DFT results

Within r2SCAN meta-GGA, Pd3Mg2As in R-3m is found to have a nearest neighbours (Pd–As) of 2.49 Å and a nearest neighbours (Mg–Pd) of 2.85 Å.
Mo3Fe2O8 in Cmc21 was studied in r²SCAN+U shifted to the HSE06 gap, where its refractive index at long wavelengths equals 2.67, its electronic permittivity equals 7.12, its refractive index at 589 nm equals 3.02, its birefringence at long wavelengths equals 0.482, its birefringence at 589 nm equals 0.641 and its onset of direct absorption at 1 per μm equals 1.99 eV. In experiments on Mo3Fe2O8 (hexagonal polar, P63mc), the electronic permittivity is 7.6 (single crystal, in the basal plane, 5 K, infrared reflectivity).